formula & space group & system & theory & remark & result & lab value \\
\hline
TiO2-II & Pbcn & - & DFT (LDA) & - & calculated smallest direct gap 2.617 eV & TiO2 (anatase, I41/amd): smallest direct gap 3.98 eV (experiment quoted from earlier work) \\
anatase-type tin dioxide & - & point defect N$_{\mathrm{O}}$, 1 in 20 & DFT (r2SCAN) & - & lattice constant a 4.013 Å; lattice constant c 10.21 Å; mean distance from the doped site to its 3 nearest neighbours 2.118 Å; change in volume per atom 0.725 % & - \\
orthorhombic ordered Hf$_{0.75}$Zr$_{0.25}$O$_{2}$ & Pmm2, No. 25 & neutral point defect O$_{\mathrm{i}}$, 24-atom cell, from the pure elements & DFT-PBEsol & doubtful & defect formation energy 1.90 eV & - \\
NbMoN2 & Imm2 & - & DFT-PBEsol & - & density of states within about 0.4 eV of the Fermi level 0.399 states/eV per atom & - \\
NbW3S8 & Pmm2 & neutral Li interstitial, 24-atom cell, from the pure elements & PBE+D3(BJ) & - & defect formation energy -1.97 eV & - \\
CoPtAl2 & Pmc21 & - & DFT (LDA) & doubtful: it includes the strain energy of another functional's geometry & energy of formation -0.66 eV/atom & - \\
orthorhombic CSi$_{7}$ & Amm2, No. 38 & neutral point defect V$_{\mathrm{Si}}$ (site 2 of 5), 32-atom cell & DFT-PBEsol & - & density of states within about 0.4 eV of the Fermi level 0.196 states/eV per atom & - \\
CsTlI₂(101̄0) & #164 & t_film = 13.5 Å & DFT-PBEsol & - & calculated smallest direct gap 2.893 eV & - \\
rhombohedral Lu$_{3}$GaO$_{6}$ & R$\bar{3}$, No. 148 & - & DFT-PBEsol & - & elastic constant C33 218.0 GPa; elastic constant C44 65.19 GPa; highest zone-centre vibration of the computed cell 632.3 cm⁻¹; Poisson's ratio (Hill average) 0.319; longitudinal speed of sound in a polycrystal 5.357 km/s; transverse speed of sound in a polycrystal 2.760 km/s & - \\
monoclinic arsenic trisulfide (As$_{2}$S$_{3}$) & C2/m, No. 12 & point defect C$_{\mathrm{As}}$ (6-fold site), 1 in 12 & r2SCAN+D3(BJ)-ATM & doubtful: it includes the strain energy of another functional's geometry & substitution energy 2.61 eV & - \\
monoclinic YScTa$_{2}$O$_{8}$ & P2, No. 3 & point defect Zr$_{\mathrm{Sc}}$, 1 in 4 & r2SCAN+rVV10 & doubtful: it includes the strain energy of another functional's geometry & substitution energy 1.85 eV & - \\
ZrSSe & - & free-standing 2D crystal & DFT (r2SCAN) & - & ionization energy 6.15 eV & - \\